Simulation summary

## monoclinic TaNbO$_{5}$ [Cm], shear strain of +2.25% between the [100] and [010] directions
PBE0@PBE results
theoretical bandgap: 4.7 eV

## monoclinic Be$_{3}$MgO$_{4}$ [Pm]
MACE-MPA-0 (machine-learned potential) results
atomic volume: 8 A^3/atom

## Al2B3N4P [Cm]
PBEsol results
theoretical bandgap: 0.2 eV

## rhombohedral GaS [R$\bar{3}$m], uniaxial strain ε = -3% along [1$\bar{1}$00]
PBE+D3(BJ) results
a-axis lattice constant: 3.544 angstrom
cell length c: 23.20 angstrom
ρ: 3.942 g/cm^3
longest S–neighbour distance in the first coordination sphere: 2.354 angstrom
mean lateral strain ε$_{lat}$: 0.725 %
experiment: unstrained GaS (3-layer polytype, R-3m): a = 3.605, c = 23.45 Å (powder X-ray diffraction); unstrained GaS (P63/mmc): density = 3.86 g/cm³ (298 K)

## ferroelectric NaNO$_{2}$, under uniaxial strain of +2% in the [010] direction, other dimensions fixed
PBE results
energy relative to the unstrained structure: 0.636 meV/atom
uniaxial stress (tension positive): 1.131 GPa

## rhombohedral Mo$_{4}$RuCo [R$\bar{3}$m]
PBEsol results
a-axis lattice constant: 3.687 angstrom
cell length c: 24.32 angstrom
ρ: 9.461 g/cm^3
average nearest-neighbor distance ⟨d$_{NN}$⟩: 2.470 angstrom
shortest Mo–neighbor distance in the first coordination shell: 2.421 angstrom
longest Mo–neighbour distance in the first coordination sphere: 3.138 angstrom

## Rb2SnI6 [Fm-3m]
PBE results
atomic volume: 47 A^3/atom
experiment: volume = 43.36 Å³/atom (diffraction)

## rhombohedral Ag$_{2}$HN [R3m]
optB88-vdW results
D(E) averaged from about 0.2 eV below to about 0.2 eV above E$_{F}$: 0.181 states/eV per atom
Fermi velocity averaged over the Fermi surface: 2.102 10⁵ m/s

## defect chalcopyrite ZnGa$_{2}$Se$_{4}$ [I$\bar{4}$], under biaxial strain of +1% in the (001) plane
PBE results
a-axis lattice constant: 5.686 angstrom
cell length c: 10.97 angstrom
ρ: 4.878 g/cm^3
average nearest-neighbor distance ⟨d$_{NN}$⟩: 2.464 angstrom
shortest Zn–neighbor distance in the first coordination shell: 2.506 angstrom
longest Zn–neighbour distance in the first coordination sphere: 2.506 angstrom
experiment: unstrained ZnGa2Se4 (defect chalcopyrite, I-4): density = 5.21 g/cm³ (structure uncertain); unstrained ZnGa2Se4 (thiogallate, I-4): a = 5.496, c = 10.99 Å

## Bi3InSeTe5 [Cm]
LDA results
remark: doubtful: the gap is so narrow that the bands may be crossed or inverted
theoretical bandgap: 0.0 eV

## InGa3Se3S [P3m1], +1% biaxial strain in the (0001) plane
LDA results
conduction-band effective mass: 0.10 m_0

## tetragonal Pb$_{2}$HfSnO$_{6}$ [P4mm], under biaxial strain of -0.5% in the (001) plane
PET-OMAD-S (machine-learned potential) results
atomic volume: 14 A^3/atom

## AgCrO2 [P2/m]
rSCAN results
conduction-band effective mass: 0.89 m_0

## trigonal ZnSiN$_{2}$ [P3m1]
PET-OMAD-S (machine-learned potential) results
bulk modulus B$_{0}$: 182 GPa

## Sn3MoSe8 [P-6m2]
rVV10 results
D(E) averaged from about 0.4 eV below to about 0.4 eV above E$_{F}$: 0.492 states/eV per atom

## monoclinic Hf$_{2}$NbTiSi$_{4}$ [Pm]
SevenNet-0 (machine-learned potential) results
atomic volume: 16 A^3/atom

## Sc5In2N7 [C2/m], C2/m order with 48% unlike pairs
PBE0 results
theoretical bandgap: 2.8 eV

## monoclinic PtNiCu$_{2}$ [C2/m]
PET-OMat-S (machine-learned potential) results
isotropic shear modulus μ (Hill approximation): 67.97 GPa
VRH Young's modulus: 181.4 GPa
ν (Hill average): 0.334
longitudinal sound velocity v$_{l}$ (polycrystalline): 4.661 km/s
polycrystalline transverse sound velocity: 2.325 km/s
Θ$_{D}$ (elastic): 334.0 K

## trigonal WMoS$_{2}$Se$_{2}$ [P3m1], under biaxial strain of +2% in the (0001) plane
PBE+D3(BJ) results
atomic volume: 19 A^3/atom

## hexagonal LiZnC$_{12}$ [P6/mmm], under biaxial strain of +1.6% in the (11$\bar{2}$0) plane
PBEsol results
D(E) averaged from about 0.4 eV below to about 0.4 eV above E$_{F}$: 0.135 states/eV per atom

## tetragonal Zn$_{3}$As$_{2}$ [P4$_{2}$/nmc]
PBEsol results
atomic volume: 20 A^3/atom
experiment: volume = 20.33 Å³/atom (diffraction)

## antiperovskite ZnCo$_{3}$C
PBEsol results
D(E) averaged from about 0.2 eV below to about 0.2 eV above E$_{F}$: 0.771 states/eV per atom
spin polarisation in the vicinity of the Fermi level: -54.30 %
isotropic shear modulus μ (Hill approximation): 125.8 GPa
VRH Young's modulus: 322.8 GPa
second-order elastic constant C$_{11}$: 491.5 GPa
second-order elastic constant C$_{12}$: 126.2 GPa

## Cr$_{2}$GaC MAX phase, under uniaxial strain of +3% in the [1$\bar{1}$00] direction, other dimensions fixed
PBEsol results
remark: doubtful
energy relative to the unstrained structure: 9.410 meV/atom

## InN, shear strain of +2.25% between the [11$\bar{2}$0] and [0001] directions
PBE+D3(BJ) results
remark: without LO-TO splitting
highest-frequency Γ mode without LO–TO splitting: 540 1/cm
experiment: InN (F-43m): highest zone-centre phonon = 457 cm⁻¹ (film, Raman scattering)